First-principles data

Within r²SCAN, Li2ZnGe (space group P63/mmc, hexagonal) is found to have an atomic volume of 16.2 Å^3/atom. In experiments on Li2ZnGe (F-43m), the volume is 14.28 Å³/atom (diffraction).

Within r²SCAN, rubidium hexafluorogermanate (space group P63mc, hexagonal) is found to have an atomic volume of 16.3 Å^3/atom. In experiments on it, the volume is 16.35 Å³/atom (diffraction).

Within r²SCAN, MgZnMo3N5 (space group P3m1, trigonal) is found to have an atomic volume of 9.8 Å^3/atom.

La3Sn (space group P63/mmc) was studied in r2SCAN+rVV10, where its atomic volume equals 31.6 Å^3/atom. In experiments on La3Sn (Pm-3m), the volume is 33.65 Å³/atom (diffraction).

Within r2SCAN+rVV10, BaLaTi2S6 (space group P-6m2, hexagonal) is found to have an atomic volume of 21.2 Å^3/atom.

thallium triiodide (space group R-3m, rhombohedral) was studied in r2SCAN+rVV10, where its atomic volume equals 47.7 Å^3/atom.

Within r²SCAN, LiPt2Zn (space group Fm-3m, cubic) is found to have an atomic volume of 13.3 Å^3/atom.

Within r2SCAN+rVV10, HfWAs4 (space group Cm, monoclinic) is found to have an atomic volume of 18.1 Å^3/atom.

Ba3(PO4)2 (space group R-3m) was studied in r²SCAN, where its atomic volume equals 14.7 Å^3/atom. When it is measured, the volume is 14.54 Å³/atom (diffraction).

La4Th (space group R-3m, rhombohedral) was studied in r²SCAN, where its atomic volume equals 36.0 Å^3/atom.

PrPd5Zn2 (space group I4/mmm) was studied in GGA-PBEsol, where its atomic volume equals 15.8 Å^3/atom.

NaCu4P2 (space group R-3m) was studied in r2SCAN+rVV10, where its atomic volume equals 14.7 Å^3/atom.

MgNi (space group P4/mmm, tetragonal) was studied in r²SCAN, where its atomic volume equals 13.7 Å^3/atom.

Within r2SCAN+rVV10, Cs2SnICl3 (space group Cmc21) is found to have an atomic volume of 39.7 Å^3/atom.

TlInTeS (space group R3m, rhombohedral) was studied in r²SCAN, where its atomic volume equals 28.6 Å^3/atom.

bismuth selenoiodide (space group P21/m, monoclinic) was studied in r2SCAN+rVV10, where its atomic volume equals 36.1 Å^3/atom. Experiment gives BiSeI (Pnma) a volume of 32.34 Å³/atom (293 K, diffraction).

Within r2SCAN+rVV10, YBr3Cl6 (space group R-3, rhombohedral) is found to have an atomic volume of 30.9 Å^3/atom.

Na2InSn (space group Pmmm, orthorhombic) was studied in GGA-PBEsol, where its atomic volume equals 25.4 Å^3/atom.

Within r²SCAN, InGe3Si6 (space group I-4m2) (no spin) is found to have an atomic volume of 22.1 Å^3/atom.

Within r²SCAN, ordered CaMg0.5Cd1.5 (space group P63/mmc, hexagonal) is found to have an atomic volume of 25.5 Å^3/atom.

Within r2SCAN+rVV10, MgTeO4 (space group P2/c, monoclinic) is found to have an atomic volume of 10.9 Å^3/atom.

LiPtZnSb (space group F-43m, cubic) was studied in r²SCAN, where its atomic volume equals 16.7 Å^3/atom.

Within r²SCAN, HgGaF4 (space group P-1, triclinic) is found to have an atomic volume of 15.4 Å^3/atom.

ordered Zr0.25Ti0.75Fe2Si (space group Pm-3m, cubic) was studied in r²SCAN, where its atomic volume equals 11.6 Å^3/atom.

Within r²SCAN, K2Na3TlO4 (space group Pmc21, orthorhombic) is found to have an atomic volume of 16.6 Å^3/atom.

BaCdSbCl (space group P4/nmm, tetragonal) was studied in r²SCAN, where its atomic volume equals 30.6 Å^3/atom.

Within r²SCAN, Ni2BeP2 (space group P-4m2, tetragonal) is found to have an atomic volume of 12.0 Å^3/atom.

CuSiSe2I (space group Pmn21, orthorhombic) was studied in r2SCAN+D4, where its atomic volume equals 25.6 Å^3/atom.

Within r2SCAN+rVV10, InTeCl (space group P213) is found to have an atomic volume of 32.3 Å^3/atom.

KLiNiF6 (space group F-43m, cubic) was studied in r2SCAN+U, where its atomic volume equals 12.7 Å^3/atom.

Within r²SCAN, ordered In0.5Ga0.25Al0.25P (space group I-4, tetragonal) is found to have an atomic volume of 22.9 Å^3/atom.

Within rev-vdW-DF2, orthorhombic indium monosulfide is found to have an atomic volume of 23.7 Å^3/atom. Experiment gives it a volume of 23.29 Å³/atom (diffraction).